Task: estimate the HSE06 result for ZrSnO₄ (P2/c, No. 13).
Answer: calculated smallest direct gap 5.47 eV

Q: What does HSE06 give for Cs₂SiP₂ (Ibam, No. 72)?
A: The calculated smallest direct gap is 2.42 eV and the calculated E_gap with SO coupling is 2.01 eV.

Task: estimate the HSE06 result for Na₂GeS₃ (P2₁/c, No. 14).
Answer: calculated smallest direct gap 3.64 eV and calculated E_gap with SO coupling 3.64 eV

Q: What does HSE06 give for MgSnF6 (R-3)?
A: The calculated smallest direct gap is 7.79 eV.

Q: What does r2SCANh give for CdGaSbTe (R3m)?
A: The calculated smallest direct gap is 0.73 eV, the density ρ is 5.67 g cm⁻³ and the energy above the lowest-energy combination of other phases is 47 meV atom⁻¹.

Q: What does HSE06 give for Ga₃VO₇ (R3m, No. 160)?
A: The calculated smallest direct gap is 5.02 eV and the calculated E_gap with SO coupling is 4.99 eV.

Task: estimate the HSE06 result for Ag₆Mo₁₀O₃₃ (P-1, No. 2).
Answer: calculated smallest direct gap 3.15 eV and calculated E_gap with SO coupling 3.06 eV

Q: What does r2SCAN+U give for BiNiO₃ (P-1, No. 2)?
A: The calculated smallest direct gap is 1.10 eV and the calculated E_gap with SO coupling is 0.90 eV.
In the lab, it shows a band gap of 1.1 eV (triclinic distorted perovskite, powder, soft X-ray emission and absorption).

Q: What does HSE06 give for Ga4GeAs2S (I-42m)?
A: The calculated smallest direct gap is 1.54 eV and the calculated E_gap with SO coupling is 1.48 eV.

Q: What does HSE06 give for stannite Cu₂CdSiTe₄?
A: The calculated smallest direct gap is 1.32 eV.

Q: What does HSE06 give for zinc-blende LiF (F-43m, No. 216)?
A: The calculated smallest direct gap is 10.10 eV.
In the lab, LiF (Fm-3m) shows a band gap of 14.0 eV (approximate value).

Task: estimate the HSE06 result for ordered BaHf₀.₅Ti₀.₅O₃ (P4mm, No. 99).
Answer: calculated smallest direct gap 4.14 eV, density ρ 7.22 g cm⁻³ and energy above the lowest-energy combination of other phases 1 meV atom⁻¹

Task: estimate the HSE06 result for chalcopyrite AgAlS₂ (I-42d, No. 122).
Answer: calculated smallest direct gap 3.16 eV, calculated E_gap with SO coupling 3.13 eV, density ρ 3.86 g cm⁻³ and energy above the lowest-energy combination of other phases -93 meV atom⁻¹
Experimentally, AgAlS2 (I-42d) has a band gap of 3.13 eV (chalcopyrite) and a density of 3.94 g/cm³ (chalcopyrite).

Q: What does HSE06 give for CuIn2PS2 (I-4m2)?
A: The calculated smallest direct gap is 1.01 eV.

Task: estimate the HSE06 result for LiBiSn₃Te₅ (R3m, No. 160).
Answer: calculated smallest direct gap 0.45 eV

Q: What does HSE06 give for BiSc(BO3)2 (R-3)?
A: The calculated smallest direct gap is 5.34 eV and the calculated E_gap with SO coupling is 4.29 eV.

Task: estimate the HSE06 result for α-Mg₂C₃.
Answer: calculated smallest direct gap 3.52 eV

Task: estimate the HSE06 result for arsenopyrite-type FeAsTe.
Answer: calculated smallest direct gap 1.62 eV and calculated E_gap with SO coupling 1.52 eV

Q: What does r2SCANh give for rock-salt YN (Fm-3m, No. 225)?
A: The calculated smallest direct gap is 1.56 eV, the density ρ is 5.84 g cm⁻³ and the energy above the lowest-energy combination of other phases is -343 meV atom⁻¹.
When it is measured, the smallest direct gap is 1.45 eV (powder, optical absorption edge) and the density is 5.9 g/cm³.

Task: estimate the HSE06 result for Sr₅V₃O₁₃ (P6₃/m, No. 176).
Answer: calculated smallest direct gap 3.49 eV and calculated E_gap with SO coupling 3.48 eV

Task: estimate the HSE06 result for NiRuS₄ (P2₁/c, No. 14).
Answer: calculated smallest direct gap 1.82 eV

Task: estimate the HSEsol result for Ba₄Nb₂O₉ (P321, No. 150).
Answer: calculated smallest direct gap 5.34 eV, calculated E_gap with SO coupling 5.23 eV, density ρ 5.83 g cm⁻³ and energy above the lowest-energy combination of other phases -35 meV atom⁻¹

Task: estimate the HSE06 result for SrYF₅ (C2/c, No. 15).
Answer: calculated smallest direct gap 9.49 eV and calculated E_gap with SO coupling 9.48 eV

Q: What does HSE06 give for ordered GaSb₀.₇₅As₀.₂₅ (I-42m, No. 121)?
A: The calculated smallest direct gap is 0.88 eV.
Experimentally, GaSb0.75As0.25 (alloy, F-43m) has a band gap of 0.68 eV (polycrystal, 300 K, optical).

Q: What does HSE06 give for HgGaSbTe (Pmn2₁, No. 31)?
A: The calculated smallest direct gap is 0.25 eV, the calculated E_gap with SO coupling is 0.00 eV, the density ρ is 6.77 g cm⁻³ and the energy above the lowest-energy combination of other phases is -1 meV atom⁻¹.

Task: estimate the HSE06 result for MgCN₂ (R-3m, No. 166).
Answer: calculated smallest direct gap 5.92 eV

Q: What does HSE06 give for KCuSe₄ (P2₁2₁2₁, No. 19)?
A: The calculated smallest direct gap is 1.69 eV and the calculated E_gap with SO coupling is 1.68 eV.

Task: estimate the r2SCAN result for thortveitite-type In2Ge2O7 (C2/m).
Answer: calculated smallest direct gap 2.68 eV
Experimentally, it has a band gap of 4.43 eV.

Q: What does HSE06 give for 3C-SiC (F-43m, No. 216)?
A: The calculated smallest direct gap is 5.72 eV.
In the lab, it shows a smallest direct gap of 6.0 eV (cubic, 300 K).

Q: What does HSE06 give for ordered MgSe₀.₅S₀.₅ (P-4m2, No. 115)?
A: The calculated smallest direct gap is 3.83 eV.

Q: What does HSE06 give for Al2AsP (P-4m2)?
A: The calculated smallest direct gap is 2.12 eV and the calculated E_gap with SO coupling is 1.83 eV.

Task: estimate the HSE06 result for Nb₂O₅ (C2/m, No. 12).
Answer: calculated smallest direct gap 4.29 eV, calculated E_gap with SO coupling 4.14 eV, density ρ 3.55 g cm⁻³ and energy above the lowest-energy combination of other phases 84 meV atom⁻¹
In the lab, Nb2O5 (orthorhombic T-phase, Pbam) shows a band gap of 3.42 eV (powder, UV-vis spectroscopy). In the lab, Nb2O5 (phase not stated) shows a band gap of 3.4 eV (approximate) and a density of 4.6 g/cm³ (given as specific gravity).